When HfO$_4$Si (space group P$\bar{4}$2$_1$m, tetragonal) (at 2.5 GPa) is calculated with PBE0@PBE, the theoretical direct band gap is 5.869 eV.

We ran PBE0 on InAlPAs (space group Pmm2) (on the lattice of InAlPSb) and found that its theoretical direct band gap is 1.450 eV.

We ran AM05 on ZrSiC2 (space group R3m) and found that its theoretical direct band gap is 0.979 eV.

We ran PW91 on hexagonal diamond (C) and found that its theoretical direct band gap is 4.994 eV. Experiment gives C (diamond, Fd-3m) a smallest direct gap of 7.02 eV (single crystal, 295 K, reflectance).

When AlGaInN$_3$ (space group P3m1, trigonal) is calculated with PBE0, the theoretical direct band gap is 2.616 eV.

When h-BN (space group P63/mmc) (+1.2% uniaxial strain along [1-100]) is calculated with LDA (VWN), the theoretical direct band gap is 3.351 eV. In the lab, BN (hexagonal (layered), P63/mmc) shows a smallest direct gap of 6.42 eV (film, 300 K, photocurrent excitation spectroscopy).

When O$_5$SnW (space group Pm, monoclinic) is calculated with GGA-PBEsol, the theoretical direct band gap is 0.860 eV.

When ordered Ga$_{0.5}$Al$_{0.5}$Sb (space group P3m1, trigonal) (-1% biaxial strain in the (10-10) plane) is calculated with LDA, the theoretical direct band gap is 0.354 eV.

When ordered Ba0.5Ca0.5TiO3 (space group Amm2) is calculated with AM05, the theoretical direct band gap is 2.553 eV.

When Na2Sb4O11 (space group R-3c) (+2% biaxial strain in the (10-10) plane) is calculated with HSE, the theoretical direct band gap is 2.435 eV.

When wurtzite SeZn is calculated with PBE+D3(BJ), the theoretical direct band gap is 1.354 eV. Experiment gives SeZn (P63mc) a band gap of 2.8 eV (wurtzite, 300 K, direct).

We ran HSE03 on B1 PbTe (+1% uniaxial strain along [001]) and found that its theoretical direct band gap is 1.099 eV. Measurements on unstrained PbTe (rocksalt, Fm-3m) find a smallest direct gap of 0.32 eV (300 K, direct).

We ran WC on hexagonal SZn and found that its theoretical direct band gap is 2.322 eV. Experiment gives SZn (P63mc) a band gap of 3.91 eV (2H, 2 K, gap at Gamma).

When rhombohedral BaO$_3$Ti (space group R3m, rhombohedral) (+1% uniaxial strain along [0001]) is calculated with HSE, the theoretical direct band gap is 4.569 eV. As measured, unstrained BaO3Ti (tetragonal, P4mm) has a smallest direct gap of 3.13 eV (single crystal, 298 K, from k^2 extrapolation, optical absorption edge).

When ordered Ge$_{0.25}$Si$_{0.75}$O$_2$ (space group P2/m, monoclinic) (+2% biaxial strain in the (001) plane) is calculated with GGA-PBEsol, the theoretical direct band gap is 3.124 eV.

When GePbSSe (space group Pm, monoclinic) (+2.4% biaxial strain in the (001) plane, other dimensions held) is calculated with PBE0, the theoretical direct band gap is 1.962 eV.

When C$_6$GeSi$_5$ (space group P3m1, trigonal) (+3% uniaxial strain along [11-20], other dimensions held) is calculated with HSE06@PBE, the theoretical direct band gap is 4.082 eV.

We ran optB88-vdW on GaInO$_3$ (space group R3, rhombohedral) and found that its theoretical direct band gap is 1.420 eV. In the lab, GaInO3 (β-Ga2O3 type, C2/m) shows a band gap of 3.3 eV (approximate).

We ran PBE0 on O$_2$Si (space group I4$_1$/amd, tetragonal) and found that its theoretical direct band gap is 9.467 eV. In the lab, O2Si (P42/mnm) shows an optical gap of 8.75 eV (single crystal, 290 K, optical absorption threshold).

When GaAl5N6 (space group P3m1) (on the lattice of InAl5N6) is calculated with r²SCAN, the theoretical direct band gap is 3.681 eV.

We ran LDA on TiSe2O6 (space group P21/c) (-0.8% biaxial strain in the (001) plane) and found that its theoretical direct band gap is 2.474 eV.

We ran HSE06@PBE on KLaO$_6$Zr$_2$ (space group I$\bar{4}$2m, tetragonal) (-1.2% biaxial strain in the (001) plane) and found that its theoretical direct band gap is 5.782 eV.

When O$_5$Ta$_2$ (space group Pmm2, orthorhombic) (-3.6% uniaxial strain along [010]) is calculated with HSEsol, the theoretical direct band gap is 4.084 eV. In experiments on unstrained O5Ta2 (Amm2), the band gap is 4.0 eV (powder, diffuse reflectance).

We ran LDA on Mo2SeTe3 (space group P3m1) and found that its theoretical direct band gap is 0.858 eV.